Compound	Space group	Case	Theory	V/N [A^3/atom]	measured
Ca3EuO4	P4/mmm	-	r2SCAN	14.4	-
TiI2F2	I4/mmm	-	r²SCAN+rVV10	25.4	-
LaTl2CsO5	P4/mmm	-	r2SCAN	17.4	-
TlSbSe2	P21/m	-	HSE06+D3	26.4	TlSbSe2 (Cmmm): volume 28.21 Å³/atom (diffraction)
HgK4P2	R-3m	-	r²SCAN+D3	34.8	volume 35.78 Å³/atom (diffraction)
RhPb2CsO6	P-31m	-	r²SCAN+rVV10	19.9	-
Pb2Rh3Li	P6/mmm	-	r2SCAN	20.1	-
FeNiOF3	Pmn2_1	-	r²SCAN+rVV10	10.8	-
RhCoLiSb	P4/nmm	-	r2SCAN	13.6	-
RuCoNaCl6	P312	-	r²SCAN+U+rVV10	22.0	-
CsFeO2	Fd-3m	-	HSE06	19.4	-
YFe(BO3)2	R-3	-	PBE	10.6	-
K2Mg(CO3)2	R-3m	-	r²SCAN+rVV10	11.7	-
Cu2PtPd	Fm-3m	-	r2SCAN	13.3	-
PtLaBN	P4/nmm	-	r2SCAN	14.5	-
TiRe	Pm-3m	-	PBE	15.2	volume 14.95 Å³/atom (diffraction)
IrKCl2F4	P4_2/mcm	-	r2SCAN	20.7	-
GaCuFe6	Fm-3m	-	r2SCAN	12.0	-
Pd2KP2	P4/mmm	spin-unpolarized	r²SCAN+rVV10	17.5	-
AlP2O5N	Fmm2	-	r2SCAN	17.8	-
CsH2P3O9	P1	-	r2SCAN	17.1	-
TiRbTe2	R3m	-	r²SCAN+rVV10	30.4	-
LaC9	P-3m1	-	r²SCAN+rVV10	10.4	-
KNaCoFe2O5	P21	-	r2SCAN	13.8	-